Simulation summary

formula  space group  functional  V/N [Å^3/atom]  experiment
SnV4O12  C2/c  r2SCAN+rVV10  11.7  -
Cd2ZnTe2Se  P3m1  r2SCAN+rVV10  30.2  -
Ni3TeSe  R3  r2SCAN+rVV10  15.9  -
YCoGa2  Cmmm  r2SCAN  17.9  -
Y5Se4S  R-3m  r2SCAN+rVV10  23.1  -
Cu2SiSe3  Cc  HSEsol  20.3  -
Mo3Al2GeSi3  I4mm  r2SCAN+rVV10  14.2  -
PdCu5Ga2  Pbam  r2SCAN  12.6  -
La5RhIn2  I4/mcm  r2SCAN+rVV10  30.6  -
SrRhBi  P2_1/c  r2SCAN  27.7  -
Bi2NiMnO6  C2/c  r2SCAN+U  11.7  -
ZrSiO4  I4_1/amd  PBE0  10.9  volume = 10.97 Å³/atom (diffraction)